First-principles data

At the r2SCAN level, rhombohedral Hg4SiGe3 [R3m] (at the lattice parameters of Sn4SiGe3) shows a computed VBM–CBM gap of 0.0 eV.
According to MVS, tetragonal Mg2SSe [P-4m2] has a computed VBM–CBM gap of 3.9 eV.
According to HSE06, Cd2Be5Te7 [R3m] has a computed VBM–CBM gap of 2.1 eV.
At the HSE06 level, spinel cadmium indate ((110) biaxial strain, ε = -1%) shows a computed VBM–CBM gap of 2.6 eV.
At the HISS level, tetragonal Ti2SnPb3O9 [P4mm] shows a computed VBM–CBM gap of 3.2 eV.
At the GW (G0W0 from HSE06) level, tetragonal potassium azide [I4/mcm] (uniaxial [100] strain of -3%) shows a computed VBM–CBM gap of 7.5 eV.
According to ωB97X, B2NAs [P-4m2] (at 2.5 GPa) has a computed VBM–CBM gap of 5.6 eV.
According to r2SCAN, tetragonal TaSiSb [P4/nmm] has a computed VBM–CBM gap of 0.0 eV.
According to HSE06, rhombohedral NbLi3S3Te [R3m] ((0001) biaxial strain, ε_∥ = +2%, ε_⊥ = 0) has a computed VBM–CBM gap of 3.1 eV.
According to HSE06, monoclinic Ru2FeNb9 [C2/m] has a computed VBM–CBM gap of 0.0 eV.
At the DSH level, orthorhombic AlYSc4N6 [Amm2] shows a computed VBM–CBM gap of 1.4 eV.
According to HSEsol, orthorhombic RuCuNiPt [Pmmm] has a computed VBM–CBM gap of 0.0 eV.
At the AM05 level, monoclinic SnHfGe2O8 [C2/m] shows a computed VBM–CBM gap of 1.8 eV.
According to HSE06, TaPd2Ni [P4/mmm] (-3.6% biaxial strain in the (001) plane) has a computed VBM–CBM gap of 0.0 eV.
At the HSE06 level, tetragonal Pb3La6O2 [I4/mmm] shows a computed VBM–CBM gap of 0.0 eV.
At the HSE06 level, Ti6SeO5 [P-62m] (+2% biaxial strain in the (10-10) plane) shows a computed VBM–CBM gap of 0.0 eV.
At the HISS+SOC level, trigonal Nb6CN2 [P-31m] shows a computed VBM–CBM gap of 0.0 eV.
According to HISS, tetragonal Al3Co2Ag [P4/mmm] has a computed VBM–CBM gap of 0.0 eV.
At the HSE06 level, FeCo [Amm2] (remark: doubtful: it relaxed to a cell whose proportions differ from the given one's by over 8%) shows a computed VBM–CBM gap of 0.0 eV. When FeCo (phase not stated) is measured, the band gap is 0 eV (metallic, no gap).
According to r2SCAN, hexagonal AlNi2W [P63/mmc] has a computed VBM–CBM gap of 0.0 eV.
According to AK13, monoclinic CuBS2 [P21] has a computed VBM–CBM gap of 1.1 eV. Measurements on CuBS2 (I-42d) find a band gap of 3.61 eV (powder, UV-Vis diffuse reflectance).
At the SCAN level, tetragonal Pt2IrW3 [P4/mmm] (at the lattice parameters of Nb3IrPt2) shows a computed VBM–CBM gap of 0.0 eV.
At the PBEsol level, orthorhombic Zn2Cd2S3Se [Cmm2] (uniaxial [010] strain of +3.6%) shows a computed VBM–CBM gap of 1.1 eV.
According to HSE06, Mo3WO12 [Cm] (at 2 GPa) has a computed VBM–CBM gap of 2.4 eV.
According to PBEsol+DMFT, orthorhombic Ir2Mn [Cmmm] (uniaxial [010] strain of +2.4%) has a computed VBM–CBM gap of 0.0 eV.
According to HSE06, tetragonal Sn2YAl [I4/mmm] has a computed VBM–CBM gap of 0.0 eV.
According to HSE06, orthorhombic In2Al2P3Sb [Pmm2] has a computed VBM–CBM gap of 1.5 eV.
According to HSE06, ZrTaSi [I4/mmm] (+3% shear strain between [001] and [100]) has a computed VBM–CBM gap of 0.0 eV.
At the PBEsol0 level, stannite-type copper zinc germanium selenide (uniaxial strain ∥ [100]: -3.6%, transverse dimensions constant) shows a computed VBM–CBM gap of 1.6 eV. Measurements on unstrained Cu2ZnGeSe4 (phase not stated) find a band gap of 1.63 eV (direct).
According to r2SCAN, tetragonal GaAgPt2 [P4/mmm] has a computed VBM–CBM gap of 0.0 eV.
At the WC level, tetragonal Sn2TiZr5 [I4/mmm] shows a computed VBM–CBM gap of 0.0 eV.
At the v2-sregTM level, tetragonal ZnSiBi2 [I-42d] shows a computed VBM–CBM gap of 0.0 eV.